First-principles data

Crystal & Symmetry & Case & Method & Remark & Result & measured \\
\hline
triclinic C14H8Hg2I4S6 & P-1 & - & r2SCAN+D3(BJ) & - & effective mass of electrons 2.22 m₀ & - \\
BaCdAsF & P4/nmm & - & DFT (PBEsol) & - & average volume per atom 22.6 Å^3/atom & - \\
tetragonal ZnSr2F6 & I4/mmm & - & HSE06 hybrid DFT & - & average volume per atom 14.0 Å^3/atom & - \\
C8H12S4 & P-1 & at 0.5 GPa & rVV10 & - & effective mass of electrons 2.46 m₀ & - \\
cubic GaNiPtRh & F-43m & - & HSE06 hybrid DFT & - & magnetization M 0.33 μB per atom & - \\
Fe2RhCo2NiGa2 & P-4m2 & - & DFT (PBEsol) & - & wavenumber of the lowest-lying optical phonon at the Brillouin zone centre (negative if imaginary) 91.67 cm⁻¹ & - \\
tetragonal Sr2Ba2Se3Te & I4/mmm & P = 2 GPa & HSE06 hybrid DFT & - & effective mass of electrons 0.37 m₀ & - \\
orthorhombic GaBa2Se & Cmcm & - & DFT (PBEsol) & - & DOS within ~0.2 eV of E_F 0.752 states/eV per atom & - \\
full-Heusler GaCo2Zr & Fm-3m & - & SOGGA & - & average volume per atom 13.2 Å^3/atom & - \\
trigonal FeCs2F6 & P-3m1 & spins antiparallel between neighbouring (10-11) planes & DFT-LDA & - & largest single-site spin moment (m_max) 3.211 μ_B & - \\
AgCu5P & P4/mmm & +1.2% biaxial strain in the (100) plane & r2SCAN meta-GGA & - & cell length c 6.286 Å; mass density 8.114 g cm⁻³; average nearest-neighbour interatomic distance 2.418 Å; shortest Ag nearest-neighbour distance 2.654 Å; longest Ag–neighbour distance in the first coordination sphere 2.727 Å; relative change in the (100) interplanar spacing -1.450 % & - \\
PdPtLiZn & I4/mmm & - & DFT (PBEsol) & - & polycrystalline shear modulus in the Voigt-Reuss-Hill approximation 59.21 GPa; isotropic Young's modulus in the Voigt–Reuss–Hill (VRH) scheme 155.3 GPa; c11 229.9 GPa; c12 62.62 GPa; c13 110.5 GPa; c33 209.0 GPa & - \\
HfZr6N7 & R-3m & at 12 GPa & r2SCAN meta-GGA & - & unit-cell parameter a 3.188 Å; cell length c 54.90 Å; mass density 8.496 g cm⁻³; average nearest-neighbour interatomic distance 2.250 Å; shortest Hf nearest-neighbour distance 2.219 Å; longest Hf–neighbour distance in the first coordination sphere 2.219 Å & - \\
trigonal Zn7CdO8 & P3m1 & - & r2SCAN meta-GGA & - & hole effective mass (harmonic mean over directions) 0.512 m₀ & - \\
triclinic GaIn2BP4 & P1 & - & HSE06 hybrid DFT & - & mass density 4.458 g cm⁻³; average nearest-neighbour interatomic distance 2.221 Å; unit-cell parameter a 6.710 Å; b-axis length 6.709 Å; cell length c 7.689 Å & - \\
tetragonal WO3 & P4/ncc & +2.4% uniaxial strain parallel to [100] & r2SCAN-L & - & computed E_gap 1.08 eV & unstrained WO3 (phase not stated): band gap 2.8 eV (orthorhombic) \\
orthorhombic Ga2Ca2O5 & Ima2 & - & HSEsol & - & computed E_gap 3.85 eV & - \\
monoclinic LiNCO & Pm & - & evGW0@r2SCAN & - & E_onset (α = 10 μm⁻¹) 8.368 eV; reflectivity at 589 nm 6.506 %; n(589 nm) 1.685; optical extinction coefficient at a wavelength of 589 nm 0.000; n(193 nm) 1.916; optical extinction coefficient at a wavelength of 193 nm 0.000 & - \\
hexagonal Pt6CaB2 & P6/mmm & - & HSE06 hybrid DFT & - & computed E_gap 0.00 eV & - \\
alpha-SnSe & Pnma & [010], [001] shear strain component = +1.12% & rev-vdW-DF2 & - & computed E_gap 0.52 eV & unstrained SnSe (orthorhombic GeS type, Pnma): band gap 0.9 eV \\
rhombohedral CuPtCo3 & R3m & - & PBEsol+DMFT & - & largest paramagnetic-state d-shell local moment at long times 1.360 μ_B; maximum instantaneous local moment of a d shell 1.799 μ_B; effective mass enhancement 3.265 & - \\
NbCu2 & Immm & - & PET-OMat-S (machine-learned potential) & doubtful: it relaxed to a cell whose proportions differ from the given one's by over 8% & polycrystalline shear modulus in the Voigt-Reuss-Hill approximation 44.72 GPa; isotropic Young's modulus in the Voigt–Reuss–Hill (VRH) scheme 122.7 GPa; Poisson's ratio (Voigt–Reuss–Hill average) 0.372; longitudinal sound velocity v_l (polycrystalline) 5.032 km s⁻¹; S-wave velocity of the polycrystalline material 2.269 km s⁻¹; Debye temperature derived from elastic moduli 315.9 K & - \\
NiTa2Se6 & C2/m & - & DFT (PBEsol) & - & DOS within ~0.2 eV of E_F 0.218 states/eV per atom & - \\
rhombohedral InCrF6 & R-3 & - & HLE16 & - & computed E_gap 1.92 eV & - \\